{"compound": "NiAsTe4", "space_group": "P2/m", "method": "r2SCAN+rVV10", "volume [Å³ per atom]": 26.0}
{"compound": "C9H6BrNO2", "space_group": "P21/c", "method": "r2SCAN+rVV10", "volume [Å³ per atom]": 11.1}
{"compound": "Cs4RbBr5", "space_group": "I4/mmm", "method": "r2SCAN+rVV10", "volume [Å³ per atom]": 45.8}
{"compound": "CsK2PdO2", "space_group": "Pnnm", "method": "r2SCAN+rVV10", "volume [Å³ per atom]": 23.7}
{"compound": "AlB2-type USi2", "method": "r2SCAN", "volume [Å³ per atom]": 18.6, "experiment": "volume 20.08 Å³/atom (diffraction)"}
{"compound": "Pb2(HF2)F3", "space_group": "Cmcm", "method": "r2SCAN+rVV10", "volume [Å³ per atom]": 21.6}
{"compound": "CeU2O6", "space_group": "Immm", "method": "r2SCAN+U", "volume [Å³ per atom]": 13.6}
{"compound": "CsRbCN2", "space_group": "Cm", "method": "r2SCAN", "volume [Å³ per atom]": 22.6}